Simulation summary

B2 ScMg (Pm-3m), under uniaxial strain of +0.8% in the [110] direction / r²SCAN / atomic volume 23.4 Å^3/atom
ScLaBr4Cl2 (Pm), under uniaxial strain of -0.75% in the [001] direction / SCAN (remark: doubtful: the cell may not be fully relaxed) / conduction-band effective mass 2.18 m₀
HgCdSe2 (P3m1) / PET-MAD-S 1.6 (machine-learned potential) (remark: without LO-TO splitting) / highest phonon wavenumber at q = 0 (without LO–TO splitting) 180 cm^-1
Ti3AlSi (Pm-3m) / r²SCAN (remark: doubtful: it includes the strain energy of another functional's geometry) / formation energy from the elements 0.11 eV/atom
θ-TaN (P-6m2), under uniaxial strain of +0.8% in the [1-100] direction / GGA-PBEsol / a 2.942 Å / c-axis length 2.870 Å / ρ 15.12 g/cm3 / mean distance to the closest neighbouring atom 2.218 Å / smallest first-neighbour distance of tantalum 2.218 Å / maximum first-shell bond length around tantalum 2.226 Å; vs observed: unstrained TaN (P-6m2): a = 2.934, c = 2.883 Å (powder XRD refinement); unstrained TaN (phase not stated): density = 14.1 g/cm³ (X-ray density)
ZrHf3N4 (C2/m) / MACE-MPA-0 (machine-learned potential) / isotropic shear modulus μ (Hill approximation) 129.4 GPa / Young's modulus E in the Hill approximation 335.0 GPa / polycrystalline Poisson's ratio ν (Hill average) 0.294 / aggregate compressional wave velocity VP 6.079 km/s / vt (polycrystal) 3.283 km/s / θD from elastic constants 479.1 K
PtRh (R-3m), at the lattice parameters of CoPt / GGA-PBEsol / electronic density of states near the Fermi level (within about 0.2 eV) 1.399 states/eV per atom / average electron speed at the Fermi level 5.047 10⁵ m/s
Ga3AlInSb5 (Pm), under uniaxial strain of +3% in the [001] direction / LDA / computed bandgap 0.00 eV
BiAlCa2O6 (Fm-3m) / GGA-PBE / computed bandgap 0.52 eV
PbGeSSe (R3m) / GGA-PBEsol / bulk modulus 50 GPa
AlLaO3 (P21/m) / GGA-PBEsol / average distance from the Al site to its 7 nearest neighbors 2.153 Å
ZnCd3S3Se (R3m), +2.4% equibiaxial strain in (10-10) / GGA-PBEsol / E(ε) − E(0) 7.608 meV/atom / mean in-plane stress σ∥ (positive = tensile) 2.103 GPa